First-principles data

Task: estimate the DFT-HSE06 result for Cd2Cr3IrS8 (space group P4332).
Answer: computed smallest direct gap 2.31 eV

Q: What does r²SCAN+rVV10 give for calcium orthovanadate (space group #166)?
A: The computed smallest direct gap is 4.08 eV.
In the lab, Ca3V2O8 (R3c) shows a band gap of 3.55 eV (powder, UV-vis diffuse reflectance).

Task: estimate the DFT-HSE06 result for orthorhombic bismuth metasilicate (space group #36).
Answer: computed smallest direct gap 4.02 eV and computed band gap with SOC 3.69 eV

Q: What does DFT-HSE06 give for BaSiN2 (space group #64)?
A: The computed smallest direct gap is 4.28 eV.
In the lab, BaSiN2 (Cmce) shows an optical gap of 4.1 eV (roughly, at an unstated temperature).

Task: estimate the DFT-HSE06 result for LiCaYMg3N4 (space group #7).
Answer: computed smallest direct gap 3.36 eV

Task: estimate the DFT-HSE06 result for trisodium borate (space group #167).
Answer: computed smallest direct gap 4.25 eV

Task: estimate the DFT-HSE06 result for gallium(III) nitride (space group #194).
Answer: computed smallest direct gap 2.67 eV and computed band gap with SOC 2.67 eV
As measured, GaN (adamantine) has a band gap of 3.4 eV (300 K). As measured, GaN (wurtzite, P63mc) has a band gap of 3.45 eV (298 K).

Q: What does DFT-HSE06 give for TaNCl2 (space group #176)?
A: The computed smallest direct gap is 3.26 eV and the computed band gap with SOC is 3.15 eV.

Q: What does HSEsol give for ZnAu2O4 (space group #12)?
A: The computed smallest direct gap is 2.72 eV, the computed band gap with SOC is 2.58 eV, the volumetric mass density is 10.35 g cm⁻³ and the decomposition energy ΔE_d (compound minus competing phases) is -29 meV atom⁻¹.

Q: What does HSE06+D3 give for LuAlTeS2 (space group #166)?
A: The computed smallest direct gap is 3.11 eV and the volumetric mass density is 5.12 g cm⁻³.

Q: What does DFT-HSE06 give for aluminum monoselenide (space group #194)?
A: The computed smallest direct gap is 3.26 eV, the computed band gap with SOC is 2.33 eV, the volumetric mass density is 3.17 g cm⁻³ and the decomposition energy ΔE_d (compound minus competing phases) is -11 meV atom⁻¹.

Task: estimate the DFT-HSE06 result for Cs4HfIn4SiP8 (space group I222).
Answer: computed smallest direct gap 2.44 eV

Q: What does DFT-HSE06 give for LiGaSe2 (space group P3m1)?
A: The computed smallest direct gap is 0.99 eV.
Experiment gives LiGaSe2 (Pna21) a band gap of 3.3 eV (powder, diffuse reflectance).

Task: estimate the DFT-HSE06 result for Sr3Ge7Si5O27 (space group #1).
Answer: computed smallest direct gap 5.67 eV, computed band gap with SOC 5.66 eV and decomposition energy ΔE_d (compound minus competing phases) 19 meV atom⁻¹

Task: estimate the DFT-HSE06 result for Cs6RbSiAs7S15 (space group P-1).
Answer: computed smallest direct gap 2.42 eV

Task: estimate the DFT-HSE06 result for Li2Mg2Hg3Al2S9 (space group #1).
Answer: computed smallest direct gap 2.96 eV

Task: estimate the HSEsol result for Mg11Hg4GeTe16 (space group #25).
Answer: computed smallest direct gap 1.79 eV, computed band gap with SOC 0.79 eV, volumetric mass density 4.93 g cm⁻³ and decomposition energy ΔE_d (compound minus competing phases) 36 meV atom⁻¹

Task: estimate the DFT-HSE06 result for Mg4ZnO5 (space group #166).
Answer: computed smallest direct gap 5.31 eV, volumetric mass density 4.30 g cm⁻³ and decomposition energy ΔE_d (compound minus competing phases) 26 meV atom⁻¹

Q: What does r²SCAN+U+rVV10 give for Mo2Re2O13 (space group Cmc21)?
A: The computed smallest direct gap is 2.38 eV.

Task: estimate the DFT-HSE06 result for bismuth monoxide (space group #166).
Answer: computed smallest direct gap 0.61 eV

Q: What does DFT-HSE06 give for Mg2SnS4 (space group Cmmm)?
A: The computed smallest direct gap is 2.24 eV.
Measurements on Mg2SnS4 (orthorhombic, Pnma) find a band gap of 2.05 eV (approximate).

Q: What does HSE06+D3 give for Cs2GaAsS (space group #12)?
A: The computed smallest direct gap is 2.77 eV, the computed band gap with SOC is 2.64 eV, the volumetric mass density is 4.56 g cm⁻³ and the decomposition energy ΔE_d (compound minus competing phases) is 15 meV atom⁻¹.

Q: What does DFT-PBEsol give for polar Dion–Jacobson phase CsNdNb2O7 (remark: 4f levels left out)?
A: The computed smallest direct gap is 2.62 eV.

Task: estimate the DFT-HSE06 result for Hg2CdZnS4 (space group I-42m).
Answer: computed smallest direct gap 1.40 eV

Task: estimate the r²SCAN+U result for K2Fe2SnSi5O16 (space group #1).
Answer: computed smallest direct gap 3.53 eV

Q: What does DFT-HSE06 give for MgCr2O7 (space group Pa-3)?
A: The computed smallest direct gap is 3.79 eV.

Q: What does DFT-HSE06 give for KInGe4Se6S4 (space group #20)?
A: The computed smallest direct gap is 2.85 eV and the computed band gap with SOC is 2.73 eV.

Task: estimate the HSEsol result for NaCu3Sn2O6 (space group #12).
Answer: computed smallest direct gap 1.91 eV, computed band gap with SOC 1.91 eV, volumetric mass density 5.87 g cm⁻³ and decomposition energy ΔE_d (compound minus competing phases) -4 meV atom⁻¹
In experiments on NaCu3Sn2O6 (C2/c), the band gap is 2.2 eV (powder, diffuse reflectance at room temperature).

Q: What does DFT-HSE06 give for strontium zinc oxysulfide (space group #186)?
A: The computed smallest direct gap is 3.88 eV and the computed band gap with SOC is 3.85 eV.

Task: estimate the DFT-HSE06 result for Ca2GeSiN4 (space group I-4).
Answer: computed smallest direct gap 5.05 eV, volumetric mass density 3.92 g cm⁻³ and decomposition energy ΔE_d (compound minus competing phases) 17 meV atom⁻¹

Q: What does DFT-HSE06 give for Ca2SeS (space group R-3m)?
A: The computed smallest direct gap is 3.95 eV and the computed band gap with SOC is 2.93 eV.

Task: estimate the DFT-r2SCAN result for WSb2O6 (space group #136).
Answer: computed smallest direct gap 1.92 eV
Experimentally, WSb2O6 (P-1) has a band gap of 2.42 eV (nanostructure, UV-vis absorption edge of a suspension).